First-principles data

We ran r2SCAN on Ba₂CaTeO₆ (space group Fm-3m) and found that its theoretical minimum vertical gap between the valence and conduction bands is 4.17 eV.
When Bi₃Mn₂SbS₈ (space group Cm) is calculated with HSE06, the theoretical minimum vertical gap between the valence and conduction bands is 1.94 eV.
We ran HSE06 on Sr₂MgH₂O₂ (space group I4/mmm) and found that its theoretical minimum vertical gap between the valence and conduction bands is 4.63 eV, its theoretical fundamental gap including spin–orbit effects is 4.32 eV, its D_calc is 3.76 g cm⁻³ and its formation energy with respect to competing phases is 60 meV per atom.
We ran HSE06 on ZnCrF7 (space group Imma) and found that its theoretical minimum vertical gap between the valence and conduction bands is 2.08 eV.
We ran HSE06 on half-Heusler TiIrSb and found that its theoretical minimum vertical gap between the valence and conduction bands is 2.54 eV and its theoretical fundamental gap including spin–orbit effects is 1.59 eV. As measured, it has a smallest direct gap of 2.4 eV (powder, diffuse reflectance) and an optical gap of 2.4 eV (diffuse reflectance).
When In₃AsP₂ (space group Cc) is calculated with HSE06, the theoretical minimum vertical gap between the valence and conduction bands is 1.07 eV.
We ran HSE06 on Rb₆Cu₃MnTa₂Se₄S₈ (space group Fddd) and found that its theoretical minimum vertical gap between the valence and conduction bands is 0.75 eV and its theoretical fundamental gap including spin–orbit effects is 0.75 eV.
We ran HSE06 on AgAlTeSe (space group I2₁2₁2₁) and found that its theoretical minimum vertical gap between the valence and conduction bands is 2.07 eV and its theoretical fundamental gap including spin–orbit effects is 1.89 eV.
When KBa2HfTaO7 (space group P4/mmm) is calculated with HSE06, the theoretical minimum vertical gap between the valence and conduction bands is 2.33 eV.
When CsBa₂PCl₂ (space group P6₃/mmc) is calculated with HSE06, the theoretical minimum vertical gap between the valence and conduction bands is 2.05 eV and the theoretical fundamental gap including spin–orbit effects is 2.03 eV.
We ran HSE06 on TbLu₃Br₆ (terbium lutetium bromide) (space group P2/m) (remark: 4f levels left out) and found that its theoretical minimum vertical gap between the valence and conduction bands is 1.33 eV.
We ran HSE06 on CeThO₄ (cerium thorium oxide) (space group Pmmn) and found that its theoretical minimum vertical gap between the valence and conduction bands is 3.58 eV.
When Ba₂ZrSe₂S₂ (space group Pbam) is calculated with HSE06, the theoretical minimum vertical gap between the valence and conduction bands is 2.20 eV and the theoretical fundamental gap including spin–orbit effects is 2.15 eV.
When Ag₃ReO₄Te (space group P2₁3) is calculated with HSE06, the theoretical minimum vertical gap between the valence and conduction bands is 2.24 eV and the theoretical fundamental gap including spin–orbit effects is 2.02 eV.
We ran HSE06 on BeGeN₂ (space group P-4m2) and found that its theoretical minimum vertical gap between the valence and conduction bands is 4.36 eV and its theoretical fundamental gap including spin–orbit effects is 4.36 eV. Measurements on BeGeN2 (Pmc21) find a band gap of 4.9 eV (powder, diffuse reflectance).
We ran r2SCAN on Hf2O3(OH)2 (space group P21/c) and found that its theoretical minimum vertical gap between the valence and conduction bands is 4.89 eV.
We ran HSE06 on SrEr2Te4 (space group P2/m) (remark: 4f levels left out) and found that its theoretical minimum vertical gap between the valence and conduction bands is 1.27 eV and its theoretical fundamental gap including spin–orbit effects is 0.99 eV.
We ran HSE06 on ζ-vanadium pentoxide (space group C2/m) and found that its theoretical minimum vertical gap between the valence and conduction bands is 3.21 eV. In the lab, V2O5 (Pmmn) shows a smallest direct gap of 2.3 eV (powder, diffuse reflectance).
We ran PBEsol on ScRhZrRuTe₂ (space group R3m) and found that its theoretical minimum vertical gap between the valence and conduction bands is 0.65 eV.
We ran HSE06 on NdCuO₃ (neodymium copper oxide) (space group Pnma) (remark: 4f levels left out) and found that its theoretical minimum vertical gap between the valence and conduction bands is 1.39 eV.
We ran r2SCAN on LiCuMg₂Te₃ (lithium copper magnesium telluride) (space group Cmcm) and found that its theoretical minimum vertical gap between the valence and conduction bands is 2.45 eV.
We ran r2SCAN+rVV10 on KSc₃O₅ (potassium scandium oxide) (space group C2/m) and found that its theoretical minimum vertical gap between the valence and conduction bands is 3.84 eV.
When MgPtO2(OH)2 (space group P42/m) is calculated with HSE06, the theoretical minimum vertical gap between the valence and conduction bands is 2.71 eV.
When magnesium chromate (space group R-3c) is calculated with HSE06, the theoretical minimum vertical gap between the valence and conduction bands is 3.92 eV.
When Rb₂BeSiTe₂Se₂ (space group C2/c) is calculated with HSE06, the theoretical minimum vertical gap between the valence and conduction bands is 2.63 eV.
When CaMg₄Te₅ (calcium magnesium telluride) (space group R-3m) is calculated with HSE06, the theoretical minimum vertical gap between the valence and conduction bands is 2.04 eV and the theoretical fundamental gap including spin–orbit effects is 1.10 eV.
When Cd₅SeS₄ (space group R3m) is calculated with HSE06+D3, the theoretical minimum vertical gap between the valence and conduction bands is 1.77 eV, the theoretical fundamental gap including spin–orbit effects is 1.64 eV, the D_calc is 5.08 g cm⁻³ and the formation energy with respect to competing phases is 6 meV per atom.
When BeIn₂S₄ (beryllium indium sulfide) (space group I-4) is calculated with HSE06, the theoretical minimum vertical gap between the valence and conduction bands is 2.93 eV.
When CdZnS₂ (cadmium zinc sulfide) (space group P2/m) is calculated with r2SCAN+rVV10, the theoretical minimum vertical gap between the valence and conduction bands is 2.02 eV.
When YAlBr₆ (yttrium aluminum bromide) (space group C2/c) is calculated with HSE06, the theoretical minimum vertical gap between the valence and conduction bands is 4.54 eV.
When monoclinic germanium arsenide (space group C2/m) is calculated with HSEsol, the theoretical minimum vertical gap between the valence and conduction bands is 0.96 eV, the theoretical fundamental gap including spin–orbit effects is 0.95 eV, the D_calc is 5.28 g cm⁻³ and the formation energy with respect to competing phases is -12 meV per atom. In the lab, it shows a band gap of 0.8 eV (monoclinic layered, single crystal, 77 K, scanning tunnelling spectroscopy) and a density of 5.37 g/cm³ (SiAs type, directly measured density).
When Cd3Zn7Al4Se15 (space group P1) is calculated with r2SCANh, the theoretical minimum vertical gap between the valence and conduction bands is 2.92 eV, the D_calc is 4.85 g cm⁻³ and the formation energy with respect to competing phases is 40 meV per atom.